With SOGGA, we obtain for Mg2Sn2P3As (C2) (+0.75% biaxial strain in the (001) plane) a V/N of 25.4 Å^3/atom.
Calculations on ZnAgIn2Ba (I4mm, no. 107) with SevenNet-l3i5 (machine-learned potential) yield a V/N of 26.9 Å^3/atom.
With optB88-vdW, we obtain for In2AuAg5 (I4/mmm, no. 139) a V/N of 18.9 Å^3/atom.
Calculations on Zn2LaMg2 (I4/mmm, no. 139) (biaxial ε_∥ = -2%, (110) plane) with vdW-DF2 yield a V/N of 23.2 Å^3/atom.
Calculations on SnSi3 (P-4m2, no. 115) (at p = 2 GPa) with GFN1-xTB (tight binding) yield a V/N of 23.5 Å^3/atom.
Calculations on V3NbY4Si4 (I-42m, no. 121) with BEEF-vdW (remark: doubtful) yield a V/N of 19.4 Å^3/atom.
As measured, PtRb2Cl6 (Fm-3m) has a volume of 26.82 Å³/atom (diffraction). With DFT (r2SCAN), we obtain for vacancy-ordered double perovskite PtRb2Cl6 (Fm-3m, no. 225) a V/N of 27.6 Å^3/atom.
With optB88-vdW, we obtain for PoGa2S4 (I4/m, no. 87) a V/N of 24.1 Å^3/atom.
Calculations on hexagonal Mn3Ge (P63/mmc) (-2.25% uniaxial strain along [0001]) with HISS (remark: doubtful) yield a V/N of 17.0 Å^3/atom.
Calculations on AgNi3N (Pm-3m, no. 221) (biaxial ε_∥ = -3%, (001) plane) with TM yield a V/N of 10.4 Å^3/atom.
With DFT (PBEsol), we obtain for Ta2SrS5O (Cm, no. 8) a V/N of 21.6 Å^3/atom.
Calculations on Nb2VTiO8 (Immm, no. 71) with hybrid DFT (HSE06) yield a V/N of 11.0 Å^3/atom.